Simulation summary

We ran PET-OMAD-S (machine-learned potential) on matlockite-type CaFCl (remark: without LO-TO splitting) and found that its top optical phonon is 335 cm-1. When Sc3InN4 (I4/mmm) is calculated with PET-OMAD-S (machine-learned potential) (remark: without LO-TO splitting), the top optical phonon is 523 cm-1. We ran GGA-PBEsol on hexagonal lanthanum(III) oxide (P-3m1) (at 8 GPa) (remark: without LO-TO splitting) and found that its top optical phonon is 461 cm-1. As measured, La2O3 (P-3m1) at ambient pressure has a highest zone-centre phonon of 408 cm⁻¹ (single crystal, Raman spectroscopy). We ran EAM (force field) on B2 cobalt aluminide (Pm-3m) (+2.25% uniaxial strain along [110]) (remark: without LO-TO splitting) and found that its top optical phonon is 387 cm-1. When cadmium cyanamide (CdCN2) (R-3m) (at 20 GPa) is calculated with GGA-PBEsol (remark: without LO-TO splitting), the top optical phonon is 2197 cm-1. When C40 tantalum disilicide (P6222) is calculated with GGA-PBEsol (remark: without LO-TO splitting), the top optical phonon is 411 cm-1. We ran GGA-PBEsol on NiRuAl2 (P4/mmm) (remark: without LO-TO splitting) and found that its top optical phonon is 386 cm-1. When alpha-alane (aluminium hydride) is calculated with GGA-PBEsol (remark: without LO-TO splitting), the top optical phonon is 1937 cm-1. When K2MoO4 (Fd-3m) is calculated with PET-OMAD-S (machine-learned potential) (remark: without LO-TO splitting), the top optical phonon is 874 cm-1. When ordered Sc0.75Al0.25N (I4/mmm) is calculated with GGA-PBEsol (remark: without LO-TO splitting), the top optical phonon is 596 cm-1. We ran GGA-PBEsol on wurtzite ZnO (P63mc) (+2% uniaxial strain along [0001]) (remark: without LO-TO splitting) and found that its top optical phonon is 529 cm-1. Measurements on ZnO (P63mc) find a highest zone-centre phonon of 552 cm⁻¹ (the silent B1 mode, at 10 K, by inelastic neutron scattering, on a single crystal). We ran PET-OMAD-S (machine-learned potential) on Sc2BSi2 (I4/mmm) (remark: without LO-TO splitting) and found that its top optical phonon is 883 cm-1. When LiPdGa2 (Fm-3m) is calculated with GGA-PBEsol (remark: without LO-TO splitting), the top optical phonon is 358 cm-1. We ran PET-OMAD-S (machine-learned potential) on Al3Ag (P4/mmm) (remark: without LO-TO splitting) and found that its top optical phonon is 292 cm-1. When PbFCl-type SrFCl is calculated with GGA-PBEsol (remark: without LO-TO splitting), the top optical phonon is 309 cm-1. We ran GGA-PBEsol on B2AlN3 (I-4m2) (remark: without LO-TO splitting) and found that its top optical phonon is 1105 cm-1. When palladium ditelluride (PdTe2) (P-3m1) (-1.2% biaxial strain in the (0001) plane) is calculated with GGA-PBE (remark: without LO-TO splitting), the top optical phonon is 181 cm-1. We ran GGA-PBEsol on A15 V3As (remark: without LO-TO splitting) and found that its top optical phonon is 309 cm-1. When D022 VAl3 (I4/mmm) is calculated with GGA-PBEsol (remark: without LO-TO splitting), the top optical phonon is 392 cm-1. We ran GGA-PBE on GaB2P3 (P3m1) (remark: without LO-TO splitting) and found that its top optical phonon is 741 cm-1. When Ir2CuAl (P3m1) is calculated with GGA-PBEsol (remark: without LO-TO splitting), the top optical phonon is 345 cm-1. When HfNbCN (P3m1) is calculated with r²SCAN (remark: without LO-TO splitting), the top optical phonon is 710 cm-1. We ran r²SCAN on rock salt lanthanum phosphide (Fm-3m) (remark: without LO-TO splitting) and found that its top optical phonon is 158 cm-1. When CaF2-type cobalt disilicide (+0.75% uniaxial strain along [001]) is calculated with PBE+rVV10L (remark: without LO-TO splitting), the top optical phonon is 335 cm-1.